Formula & Symmetry & System & Theory & Remark & Result & experiment \\
\hline
tetragonal Pu$_{4}$SO$_{3}$F$_{4}$ & I$\bar{4}$2m & - & BEEF-vdW & - & magnetic moment per atom 1.67 Bohr magnetons per atom & - \\
trigonal Cu$_{2}$AgCo$_{3}$ (11$\bar{2}$0) surface & P3m1 & 5.1 Å film & r²SCAN & - & D(E) averaged from about 0.2 eV below to about 0.2 eV above E$_{F}$ 0.570 states/eV per atom; spin polarisation near the Fermi level -43.13 %; maximum site-projected spin moment 2.118 Bohr magnetons & - \\
Co1 Fe1 Te4 & P2/m & freestanding sheet, 1-layer & r2SCAN+rVV10 & - & work function 4.95 eV & - \\
Hf2Co4Ga3 & C2/m & (010) surface, 8.6 Å film & r²SCAN & - & D(E) averaged from about 0.2 eV below to about 0.2 eV above E$_{F}$ 0.523 states/eV per atom; spin polarisation near the Fermi level -4.85 %; maximum site-projected spin moment 1.059 Bohr magnetons & - \\
cubic RuMn$_{4}$Ta & F$\bar{4}$3m & - & rSCAN & - & D(E) averaged from about 0.4 eV below to about 0.4 eV above E$_{F}$ 1.151 states/eV per atom & - \\
Ni6In2SnSb & P2 & Pb substituting for In (site 2 of 2), 1 in 6 & optB88-vdW & doubtful: it includes the strain energy of another functional's geometry & substitutional energy 0.39 eV & - \\
ScRbO$_{2}$ & - & (110) surface slab, about 10 Å thick (on the ordered crystal's own axes), with Cs for the outermost Rb & HSE & - & ionization energy 4.88 eV & - \\
molybdenite (molybdenum disulfide) & P6$_{3}$/mmc & Gd$_{Mo}$, 1 in 8 & PBEsol+DMFT & - & max. long-lived d moment (PM state) 0.410 Bohr magnetons; maximum equal-time d-shell moment 1.780 Bohr magnetons & - \\
MnV2O4 & I41/amd & - & HSE & not the ground state & maximum site-projected spin moment 4.527 Bohr magnetons & MnV2O4 (Fd-3m): ordered moment 4.2 μB (for Mn, roughly, at 5 K, by neutron diffraction, on a powder) \\
hexagonal CuAuBa$_{2}$As$_{2}$ & P$\bar{6}$m2 & Pb$_{Cu}$, 1 in 4 & r2SCAN+SOC & - & D(E) averaged from about 0.4 eV below to about 0.4 eV above E$_{F}$ 0.218 states/eV per atom & - \\
SnLa & - & (001) surface slab, about 13 Å thick, with Sr for the outermost La & GGA-PBEsol & - & work function 3.14 eV & - \\
tetragonal Pt$_{2}$FeTa & I4/mmm & neutral v$_{Fe}$, 36-atom cell & PBEsol+DMFT & - & max. long-lived d moment (PM state) 2.047 Bohr magnetons; maximum equal-time d-shell moment 2.443 Bohr magnetons & - \\
monoclinic ZnPb$_{5}$S$_{5}$Te & Cm & Bi$_{S}$ (site 1 of 5), 1 in 10 & HLE16 & - & computed maximum bandgap in the neighbourhood of the Fermi energy 0.893 eV; computed energy separation between the highest filled and lowest empty states 0.000 eV & - \\
Pd8In2Bi & Cmmm & Zn substituting for In, 1 in 6 & rev-vdW-DF2 & - & D(E) averaged from about 0.4 eV below to about 0.4 eV above E$_{F}$ 0.556 states/eV per atom & - \\
triclinic Al$_{4}$Ag$_{5}$CuCo$_{4}$ & P$\bar{1}$ & - & MACE-MPA-0 (machine-learned potential) & - & volume 14.3 Å^3/atom & - \\
rhombohedral TaLaBa$_{2}$O$_{6}$ & R$\bar{3}$ & Sc$_{La}$, 1 in 4 & r²SCAN & - & length of lattice vector a 6.065 angstrom; length of lattice vector c 14.72 angstrom; average distance from the impurity site to the 6 nearest atoms 2.205 angstrom; ΔV$_{atom}$/V$_{atom}$ -3.539 % & - \\
orthorhombic ZrHfGe$_{2}$ (010) surface & Pmc2$_{1}$ & 10.7 Å film & HISS & - & D(E) averaged from about 0.2 eV below to about 0.2 eV above E$_{F}$ 0.486 states/eV per atom & - \\
tetragonal AlAg$_{3}$Au$_{4}$ & P4/mmm & neutral Al$_{Au}$ (12-fold site), 32-atom cell & MS1 & - & D(E) averaged from about 0.4 eV below to about 0.4 eV above E$_{F}$ 0.269 states/eV per atom & - \\
orthorhombic In$_{3}$Rh$_{2}$Ir (010) surface & Cmmm & 13.1 Å film & r²SCAN & - & surface energy σ 1.36 J/m2 & - \\
Sr3Fe2PbO9 & P-3m1 & - & r²SCAN & - & D(E) averaged from about 0.4 eV below to about 0.4 eV above E$_{F}$ 0.098 states/eV per atom; spin polarisation near the Fermi level 78.97 %; maximum site-projected spin moment 3.433 Bohr magnetons & - \\
monoclinic zirconia (010) surface & C2/m & 11.8 Å film & HSE & - & ionization energy 7.51 eV & - \\
monoclinic Zn$_{5}$SeTe$_{4}$ (010) surface & Cm & 8.5 Å film & BEEF-vdW & - & ionization energy 5.52 eV & - \\
SrPdAgGe2 & I-4m2 & Ga substituting for Ge, 1 in 10 & GGA-PBEsol & - & D(E) averaged from about 0.4 eV below to about 0.4 eV above E$_{F}$ 0.461 states/eV per atom & - \\
monoclinic Cu$_{2}$Co$_{6}$Nb$_{3}$Ta & Cm & - & r²SCAN & - & D(E) averaged from about 0.4 eV below to about 0.4 eV above E$_{F}$ 1.201 states/eV per atom & - \\